formula; space group; case; measured; functional; remark; cell volume per atom [Å³/atom]
Ti₃S₂Se₄; P3̄m1, no. 164; -; -; r2SCAN+D3(BJ); -; 20.8
InGaP₂; P3m1, no. 156; at 1.5 GPa; -; DFT-PBEsol; -; 22.2
HfNb₂WO₁₀; P4mm, no. 99; -; -; DFT-PBEsol; -; 14.3
InBPAs; Pmm2, no. 25; -; -; rev-vdW-DF2; -; 19.4
CaHfO3; Cmcm; -; -; r2SCAN+D3(BJ); -; 12.3
CrFe4Pt; F-43m; -; -; mBEEF; -; 13.0
BaMg3Se4; P63/mmc; -; -; DFT-PBEsol; -; 23.3
SrCa₃Te₂S₂; Cmmm, no. 65; +0.75% biaxial strain in the (001) plane; -; DFT-r2SCAN; -; 29.5
TeS₂; R3̄m, no. 166; -; -; PET-OMat-S+D3(BJ) (machine-learned potential); -; 24.5
Sc₃Ir₃Co₃Al₂In; Imm2, no. 44; -; -; r2SCAN+rVV10; -; 14.5
1T-TiSe₂; -; +1.2% uniaxial strain along [1-100]; unstrained TiSe2 (P-3m1): volume 21.60 Å³/atom (diffraction); r2SCAN+D3(BJ); -; 21.9
Sc₃LiAl₂; P4/mmm, no. 123; -; -; r2SCAN+SOC; -; 20.0
SnGe₃C₂; P3m1, no. 156; -; -; r2SCAN-L; -; 17.2
Rb₂Sb₂STe₂Se; P1, no. 1; -; -; DFT-PBEsol; -; 37.2
BaRu₂Sn; R3̄m, no. 166; -; -; DFT-PBEsol; -; 25.8
BaTiAsPS₈; P3, no. 143; -; -; DFT-r2SCAN; -; 22.8
Be₂SSe; P4̄m2, no. 115; -; -; DFT-PBEsol; -; 15.5
In4NP3; P3m1; -; -; DFT-PBEsol; -; 22.8
HfSn2Se6; C2/m; -; -; r2SCAN+rVV10; -; 26.2
3C-SiC; F4̄3m, no. 216; -0.5% biaxial strain in the (111) plane; unstrained SiC (F-43m): volume 10.35 Å³/atom (diffraction); GFN1-xTB (tight binding); -; 11.2
IrPTe; P2₁3, no. 198; -; -; DFT-r2SCAN; -; 18.6
Rb₂AuCuSe₂; C2/m, no. 12; -; -; SevenNet-0 (machine-learned potential); -; 34.9
K₂MgBrClI₂; Immm, no. 71; -; -; SevenNet-0 (machine-learned potential); -; 35.0
MgZnO₂; Pmc2₁, no. 26; -; -; DFT-HSE06; -; 11.9
TiNiCo₄; F4̄3m, no. 216; -; -; DFT-r2SCAN; doubtful; 11.8
ZrTi₂Ag₃Zn₃In₃; Cmm2, no. 35; -; -; DFT-HSE06; -; 18.1
TaCr₇; I4/mmm, no. 139; -; -; AM05; -; 11.9
HfTiAg; P4/nmm, no. 129; -; -; MACE-MPA-0 (machine-learned potential); -; 19.0
CrB-type ScSi; -; -; -; r2SCAN+SOC; -; 18.1
Cs₂NaAlF₆; Fm3̄m, no. 225; -; Cs2NaAlF6 (R-3m): volume 16.46 Å³/atom (diffraction); PET-MAD-S 1.6 (machine-learned potential); -; 15.8
RbMgH₂F; P4/mmm, no. 123; -; -; DFT-PBEsol; -; 13.5
HfTiN₂O; I4mm, no. 107; -; -; DFT-PBEsol; -; 15.5